| Crystal | Space group | experimental value | Functional | Remark | Pugh's ratio B/G | Longitudinal elastic wave velocity (vl) [km s⁻¹] | Shear-wave speed cs [km s⁻¹] | Average acoustic velocity [km s⁻¹] | Debye temperature (ΘD) [K] | Minimum lattice thermal conductivity [W m⁻¹ K⁻¹] |
|---|---|---|---|---|---|---|---|---|---|---|
| Sc3Ru2Ge | P4/mmm | - | r²SCAN | metallic, and in good metals electrons carry most of the heat | 2.06 | 5.71 | 3.10 | 3.46 | 401 | 1.0 |
| NbPd6Al | P4/mmm | - | r²SCAN | metallic, and in good metals electrons carry most of the heat | 2.25 | 5.46 | 2.89 | 3.23 | 391 | 1.0 |
| TaMoB4 | Immm | - | r²SCAN | metallic, and in good metals electrons carry most of the heat | 1.72 | 7.52 | 4.31 | 4.78 | 687 | 2.1 |
| YbPdIn | P-62m | - | r²SCAN | metallic, and in good metals electrons carry most of the heat | 2.97 | 3.39 | 1.63 | 1.83 | 196 | 0.47 |
| Ba2BiIrO6 | P-1 | - | r²SCAN | - | 3.24 | 4.81 | 2.25 | 2.53 | 304 | 0.84 |
| Ca3AgAu4 | P4/mmm | - | r²SCAN | metallic, and in good metals electrons carry most of the heat | 3.05 | 3.08 | 1.47 | 1.66 | 176 | 0.43 |
| CuMg2Co3O8 | R3m | - | r²SCAN+U | - | 2.84 | 7.42 | 3.63 | 4.08 | 572 | 1.8 |
| MgPd5Cu2 | I4/mmm | - | r²SCAN | metallic, and in good metals electrons carry most of the heat | 3.42 | 4.70 | 2.16 | 2.43 | 299 | 0.86 |
| Ba2InSi | Amm2 | - | r²SCAN | - | 1.72 | 3.12 | 1.79 | 1.99 | 178 | 0.34 |
| Sr2CrZrO6 | I4/m | - | r²SCAN+U | - | 1.76 | 7.44 | 4.23 | 4.70 | 603 | 1.6 |
| Cr2FeC2 | Cmcm | - | r²SCAN | metallic, and in good metals electrons carry most of the heat | 1.59 | 7.35 | 4.30 | 4.77 | 682 | 2.1 |
| Pd2Te3 | R-3 | - | r²SCAN | metallic, and in good metals electrons carry most of the heat | 2.76 | 3.27 | 1.61 | 1.81 | 186 | 0.43 |
| Zr6CoNi | Amm2 | - | r²SCAN | metallic, and in good metals electrons carry most of the heat | 2.83 | 4.77 | 2.33 | 2.62 | 289 | 0.72 |
| SrPt2CuGa | I-4m2 | - | r²SCAN | metallic, and in good metals electrons carry most of the heat | 4.01 | 3.69 | 1.60 | 1.80 | 200 | 0.53 |
| Mg6In5Al | Immm | - | r²SCAN | metallic, and in good metals electrons carry most of the heat | 2.23 | 4.10 | 2.17 | 2.43 | 258 | 0.60 |
| Hf2Rh3In2 | R-3m | - | r²SCAN | metallic, and in good metals electrons carry most of the heat | 2.53 | 4.44 | 2.26 | 2.53 | 285 | 0.71 |
| Sc2Ir5B4 | Fmmm | - | r²SCAN | metallic, and in good metals electrons carry most of the heat | 2.02 | 5.58 | 3.05 | 3.40 | 429 | 1.2 |
| La7NiPt4 | Cm | - | r²SCAN | metallic, and in good metals electrons carry most of the heat | 3.92 | 2.93 | 1.28 | 1.44 | 140 | 0.32 |
| M-type GdTaO4 | - | - | r²SCAN | - | 2.16 | 5.39 | 2.88 | 3.22 | 412 | 1.1 |
| CaPt4Ge12 | Im-3 | - | r²SCAN | metallic, and in good metals electrons carry most of the heat | 8.43 | 3.88 | 1.24 | 1.41 | 158 | 0.50 |
| Ba6Ir2Au | P-31m | - | r²SCAN | metallic, and in good metals electrons carry most of the heat | 2.38 | 2.35 | 1.22 | 1.36 | 115 | 0.21 |
| Y3IrO | Cmcm | - | r²SCAN | metallic, and in good metals electrons carry most of the heat | 2.52 | 4.51 | 2.30 | 2.57 | 281 | 0.68 |
| olivine Mn2GeO4 | - | longitudinal speed of sound = 6.1 km/s (polycrystal, 98.5% dense, ultrasonic pulse superposition), transverse speed of sound = 3.39 km/s (olivine structure, polycrystal, bulk density 4.72 g/cm3) | r²SCAN+U | - | 2.58 | 6.19 | 3.13 | 3.51 | 453 | 1.3 |
| SrAg(SeO3)2 | C2/c | - | r²SCAN | - | 2.59 | 3.94 | 1.99 | 2.23 | 261 | 0.68 |